Simulation summary

Ag$_2$CdSiSSe$_3$ in Cm was studied in DFT (r2SCAN), where its average volume per atom equals 24.8 Å³/atom. Within DFT (r2SCAN), Sn$_2$Ge$_5$Si in P3m1 (uniaxial [0001] strain of -3%) is found to have an average volume per atom of 25.0 Å³/atom. magnesium carbodiimide in R$\bar{3}$m was studied in SOGGA, where its average volume per atom equals 10.8 Å³/atom. Within r2SCAN+rVV10, CoC$_2$N$_2$S$_2$ in C2/m (at p = 2 GPa) is found to have an average volume per atom of 15.0 Å³/atom. Experimentally, CoC2N2S2 (C2/m) at ambient pressure has a volume of 16.72 Å³/atom (300 K, diffraction). cubic Ti$_3$Sb was studied in hybrid DFT (HSE06), where its average volume per atom equals 17.4 Å³/atom. In experiments on Ti3Sb (Pm-3n), the volume is 17.76 Å³/atom (diffraction). Within DFT (r2SCAN), Re2CoSn3 in Cmmm is found to have an average volume per atom of 19.2 Å³/atom. Within DFT (PBEsol), AuAlSe2 in R-3m is found to have an average volume per atom of 22.6 Å³/atom. Within PET-OMat-S (machine-learned potential), GaAl$_4$Sb$_2$As$_3$ in R3m is found to have an average volume per atom of 26.2 Å³/atom. Ag2CoSnS4 in I-42m was studied in DFT (PBEsol) (remark: not the ground state), where its average volume per atom equals 21.4 Å³/atom. Within r2SCAN-L, LiAuP$_2$ in C2/m is found to have an average volume per atom of 19.0 Å³/atom. Within DFT (PBEsol), GaAl2NP2 in P3m1 (+1% biaxial strain in the (0001) plane) is found to have an average volume per atom of 17.1 Å³/atom. Within DFT (LDA), beta-cuprous mercuric iodide in I$\bar{4}$2m (uniaxial [001] strain of -3%) is found to have an average volume per atom of 30.8 Å³/atom. When unstrained Cu2HgI4 (I-42m) is measured, the volume is 32.45 Å³/atom (diffraction).